Q: What does HSE06+D3 give for hexagonal As1 Cl1 Te1 (P6$_3$mc, No. 186) (+1.2% strain applied along the [1-100] axis)?
A: The calculated bandgap is 1.8 eV.

Q: What does HSE give for monoclinic Ga3 P2 Sb1 (Cm, No. 8)?
A: The calculated bandgap is 0.6 eV.
As measured, Ga3 P2 Sb1 (alloy, F-43m) has a band gap of 1.7 eV (film, spectroscopic ellipsometry).

Q: What does HSE give for monoclinic Ba1 Ga1 K1 O3 (C2/m, No. 12)?
A: The calculated bandgap is 3.8 eV.

Task: estimate the r²SCAN result for hexagonal Cs1 Cu1 Te1 (P6$_3$/mmc, No. 194).
Answer: calculated bandgap 0.9 eV

Q: What does r²SCAN give for cubic F2 Mg1 (Pa-3, No. 205) (at 4 GPa)?
A: The calculated bandgap is 8.3 eV.
Experiment gives F2 Mg1 (P42/mnm) at ambient pressure a band gap of 12.4 eV (reflectance).

Q: What does DD-RSH-CAM give for trigonal Mg8 O1 Te7 (P3m1, No. 156)?
A: The calculated bandgap is 1.8 eV.

Task: estimate the GGA-PBEsol result for orthorhombic Cu3 Ir1 (Pmm2, No. 25).
Answer: calculated bandgap 0.0 eV

Q: What does LDA (VWN) give for tetragonal Au3 Mo1 Zn2 (P4/mmm, No. 123) (same cell size and shape as MoRh$_3$Zn$_2$)?
A: The calculated bandgap is 0.0 eV.

Q: What does GGA-PBEsol give for orthorhombic C6 Cr1 Si4 Ti1 (Pmm2, No. 25)?
A: The calculated bandgap is 0.0 eV.

Q: What does GGA-PBEsol give for tetragonal Ga2 Se2 Te1 (I4$_1$md, No. 109) (+4.5% biaxial strain in (100), no Poisson relaxation)?
A: The calculated bandgap is 1.3 eV.

Task: estimate the HSE03 result for orthorhombic B2 Co1 Ir2 Sc1 (Cccm, No. 66) ((010)-plane biaxial strain: +1%).
Answer: calculated bandgap 0.0 eV

Q: What does HSE give for trigonal Gd1 In2 N6 Sc3 (P3m1, No. 156)?
A: The calculated bandgap is 1.2 eV.

Q: What does DD-RSH-CAM give for rhombohedral I6 La1 Na2 Tl1 (R3, No. 146) (at 3 GPa)?
A: The calculated bandgap is 4.2 eV.

Task: estimate the GW (G0W0@r2SCAN) result for tetragonal Be1 Mg1 O4 Zn2 (I-42m, No. 121).
Answer: calculated bandgap 4.5 eV

Task: estimate the HSE result for orthorhombic As1 Sb1 Sr3 (Pmmn, No. 59) (same cell size and shape as Sr$_3$AsBi).
Answer: calculated bandgap 1.4 eV

Q: What does HSE give for Cd2Be2STe3 (P3m1)?
A: The calculated bandgap is 1.2 eV.

Q: What does GW (G0W0@HSE06) give for GaAl3N4 (Amm2) (+2% uniaxial strain along [100], other dimensions held)?
A: The calculated bandgap is 4.9 eV.
In experiments on Al0.75Ga0.25N (alloy, wurtzite, P63mc), the band gap is 5.25 eV (film, 300 K, deep-UV photoluminescence).

Q: What does HSE give for ZrWN (Imma) (on the lattice of TiWN)?
A: The calculated bandgap is 0.0 eV.

Task: estimate the rSCAN result for hexagonal Al2 Ga1 Pd1 Sr2 (P-6m2, No. 187).
Answer: calculated bandgap 0.0 eV

Task: estimate the GGA-PBEsol result for rhombohedral Ca1 Cl6 Ge1 Na2 (R3, No. 146) (-2.25% biaxial strain in (0001), no Poisson relaxation).
Answer: calculated bandgap 3.9 eV

Q: What does HSE06+D3(BJ) give for Zr3S3Se2Te (P3m1) (-1.6% biaxial strain in the (0001) plane)?
A: The calculated bandgap is 0.0 eV.

Task: estimate the WC result for NaSbSe2 (R-3m) (+0.75% biaxial strain in the (11-20) plane).
Answer: calculated bandgap 0.5 eV
Experiment gives unstrained NaSbSe2 (Fm-3m) a band gap of 1.3 eV (298 K, approximate).

Task: estimate the HSE result for monoclinic Cl4 In2 Rb1 Tl1 (P2/m, No. 10) ((010)-plane biaxial strain: +3.6%).
Answer: calculated bandgap 2.8 eV

Task: estimate the GGA-PBEsol result for tetragonal C2 Cu1 Na1 (P4/mmm, No. 123) ((110)-plane biaxial strain: -1%).
Answer: calculated bandgap 0.9 eV